Calculated properties

When Fe2NiB3 (R32, no. 155) is calculated with DFT (PBEsol) (remark: doubtful: the cell is unstable against strain in DFT), the elastic constant C11 is 282.0 GPa, the elastic constant C12 is 288.8 GPa, the elastic constant C13 is 240.7 GPa, the elastic constant C33 is 521.6 GPa and the elastic constant C44 is 196.1 GPa.
We ran SevenNet-l3i5 (machine-learned potential) on Y2CoPt (P4/mmm, no. 123) and found that its shear modulus (Hill average) is 15.42 GPa, its Young's modulus (Hill average) is 43.81 GPa, its elastic constant C11 is 133.4 GPa, its elastic constant C12 is 63.90 GPa, its elastic constant C13 is 73.13 GPa and its elastic constant C33 is 144.7 GPa.
We ran DFT (r2SCAN) on CdSnZn2O4 (P2/m, no. 10) and found that its volume is 12.1 Å³ per atom.
We ran DFT (r2SCAN) on SnTe (P63/mmc) and found that its elastic constant C33 is 82.17 GPa, its elastic constant C44 is 35.26 GPa, its Poisson's ratio (Hill average) is 0.281, its longitudinal speed of sound in a polycrystal is 3.307 km/s, its transverse speed of sound in a polycrystal is 1.825 km/s and its elastic Debye temperature is 188.9 K. Experimentally, SnTe (Fm-3m) has a Poisson's ratio of 0.267 (isotropic average of measured elastic constants), a longitudinal speed of sound of 3005 m/s and a transverse speed of sound of 1838 m/s. Experimentally, SnTe (cubic NaCl, Fm-3m) has a Debye temperature of 175 K (calorimetric, 3-D Debye fit to heat capacity, 50 K to room temperature).
When B-Ta2O5 (C2/c) (-4.5% uniaxial strain along [100]) is calculated with hybrid DFT (HSE06) (remark: doubtful), the hole mass (harmonic mean over directions) is 3.552 m_e.
When Ti2Ni4AlGa (P4/mmm, no. 123) is calculated with PET-OMat-S (machine-learned potential) (remark: without LO-TO splitting), the highest zone-center phonon frequency is 325 cm⁻¹.
When NiZnC4N4 (P42/mcm) (at 6 GPa) is calculated with hybrid DFT (HSE06), the volume is 15.2 Å³ per atom.
When Al6P3AsSb2 (P3m1, no. 156) is calculated with PET-MAD-S 1.6 (machine-learned potential), the bulk modulus is 66 GPa.
When CaGaAlSe3Te (P1, no. 1) is calculated with DFT (PBEsol), the formation energy is -0.93 eV per atom.
When Ge5SSe4 (I4/m) is calculated with hybrid DFT (HSE06), the calculated band gap is 0.00 eV.
When NbW6Al (R-3m, no. 166) is calculated with hybrid DFT (HSE06), the density of states within about 0.2 eV of the Fermi level is 0.453 states/eV per atom, the shear modulus (Hill average) is 118.4 GPa, the Young's modulus (Hill average) is 311.3 GPa, the elastic constant C11 is 460.9 GPa, the elastic constant C12 is 214.2 GPa and the elastic constant C13 is 171.1 GPa.
When δ-TiH2 is calculated with LAK, the density of states within about 0.2 eV of the Fermi level is 0.559 states/eV per atom and the mean Fermi velocity is 1.960 10⁵ m/s.
When Lu2Pd3ZnSi4 (P-4m2, no. 115) is calculated with DFT (PBEsol), the bulk modulus is 138 GPa.
When BaGe2As2 (P42mc, no. 105) is calculated with hybrid DFT (HSE06), the calculated smallest direct gap is 0.963 eV.
When TaPb2 (Fddd, no. 70) (on the lattice of TaSn2) is calculated with vdW-DF-cx, the density of states within about 0.4 eV of the Fermi level is 0.494 states/eV per atom.
We ran DFT (PBEsol) on Zn2SSe (R3m, no. 160) (at 4.5 GPa) and found that its calculated smallest direct gap is 1.637 eV.
We ran GW (G0W0@PBEsol) on Rb2Si2Se5 (C2/c, no. 15) and found that its calculated smallest direct gap is 3.847 eV.
When Hg4SSe2Te (R3m) (-1.5% biaxial strain in the (10-10) plane) is calculated with SevenNet-0 (machine-learned potential), the energy relative to the unstrained cell is 1.956 meV/atom and the mean in-plane stress, positive in tension is -0.669 GPa.
When C4H5N3O2 (P1, no. 1) (-1% uniaxial strain along [010]) is calculated with HSE06+D3, the calculated band gap is 3.36 eV.
When Sc6AsN5 (P31m, no. 157) is calculated with DFT (PBEsol), the static dielectric constant is 15.7.
We ran DFT (LDA) on Ti2Cu3 (I4/mmm, no. 139) and found that its calculated band gap is 0.00 eV.
When VW3O8 (Immm, no. 71) (-1.2% uniaxial strain along [001]) is calculated with DFT (r2SCAN), the net magnetic moment is 0.07 μB per atom.
We ran DFT (PBEsol) on KAcFeH6 (P3m1, no. 156) and found that its lowest optical phonon at the zone centre (negative if imaginary) is 125.1 cm⁻¹.
We ran DFT (r2SCAN) on Y3Zn2Ga (P-3m1) (+0.8% biaxial strain in the (0001) plane) and found that its lattice constant a is 5.082 Å, its lattice constant c is 6.164 Å, its density is 5.626 g/cm³, its mean distance to the nearest neighbour is 3.029 Å, its shortest distance from Y to its first shell of neighbours is 3.002 Å and its longest distance from Y to its first shell of neighbours is 3.588 Å.